Computed values

PBE run on zircon-type LaVO4 finished: cell volume per atom = 15.5 Å3/atom [experiment: LaVO4 (P21/c): volume 13.91 Å³/atom (diffraction)]
PET-OMat-S (machine-learned potential) run on Ag5CuGaSn (space group Pmm2, no. 25) finished: G_VRH = 15.81 GPa, modulus of elasticity (Hill average) = 44.48 GPa
PET-MAD-S 1.6 (machine-learned potential) run on NbWO4 (space group Cmmm, no. 65), biaxially strained by +2.4% in the (001) plane, cell otherwise fixed finished: elastic strain energy = 25.17 meV atom⁻¹, ⟨σ∥⟩ (tension positive) = 13.86 GPa
PBEsol run on BeGeP2 (space group I-42d), +1.5% uniaxial strain along [001] finished: lowest ω_opt(Γ) (< 0 if imaginary) = 132.2 1/cm